Cu$_{2}$CsCl$_{3}$ in Cmcm | AM05 (remark: doubtful: it relaxed to a cell whose proportions differ from the given one's by over 8%) | atomic volume: 25.9 Å3/atom; vs expt.: volume = 26.32 Å³/atom (diffraction)